Simulation summary

[PET-OMat-S (machine-learned potential)] Rb₂Mg₂SbBi (space group P4mm): atomic volume = 36 A^3/atom
[LC-ωPBE] defect stannite zinc selenogallate (space group I-42m), keeping the ZnAl₂Se₄ lattice: theoretical bandgap = 6.6 eV; vs experiment: unstrained ZnGa2Se4 (defective stannite, I-42m): band gap = 2.44 eV (single crystal, 0 K, temperature-dependent optical absorption)
[PBEsol] Sc₂GeTe (space group R-3m): directionally averaged resistivity–mean free path product = 38.60 10⁻¹⁶ Ω m², in-plane ρ0 × λ (⊥ c) = 37.12 10⁻¹⁶ Ω m², ρλ product along [001] = 41.97 10⁻¹⁶ Ω m², VRH Poisson's ratio = 0.262, longitudinal sound velocity vl (polycrystalline) = 4.913 km/s, shear sound speed (polycrystalline) = 2.791 km/s
[PBEsol+SOC] Mg₃Pt₆CoNi₂ (space group C2/m) (remark: doubtful): net magnetization = 0.3 μ_B/atom
[r2SCAN] Sc₂PdLi (space group Immm): density of electronic states g(E) within roughly 0.4 eV on either side of the Fermi level = 0.756 states/eV per atom, highest zone-center phonon frequency of the computed cell = 379.7 cm^-1
[LDA] TiMo₃S₅Te₃ (space group P3m1) (remark: doubtful: it includes the strain energy of another functional's geometry): enthalpy of formation = -0.8 eV/atom
[PBEsol] AuAg₄ (space group I4/m), P = 10 GPa (remark: without LO-TO splitting): highest Γ-point phonon frequency = 188 cm^-1
[PBEsol+DMFT] Mg₂RuAl (space group P6₃/mmc): theoretical bandgap = 0.0 eV
[r2SCAN] WNbC₂ (space group Pmm2), keeping the WMoC₂ lattice: softest optical mode frequency at q = 0 (negative if unstable) = 185.7 cm^-1
[PBEsol] Al5P3Sb2 (space group R3m): atomic volume = 24 A^3/atom
[MACE-MPA-0+D3(BJ) (machine-learned potential)] Cs₂FeF₅ (space group P4/mmm): Voigt–Reuss–Hill shear modulus = 14.07 GPa, Hill-averaged Young's modulus = 34.85 GPa, highest zone-center phonon frequency of the computed cell = 519.1 cm^-1, VRH Poisson's ratio = 0.238, longitudinal sound velocity vl (polycrystalline) = 3.337 km/s, shear sound speed (polycrystalline) = 1.956 km/s
[vdW-DF3-opt2] Sc₆Sn₂SiTe₃ (space group C2/m), P = 1 GPa: theoretical bandgap = 0.0 eV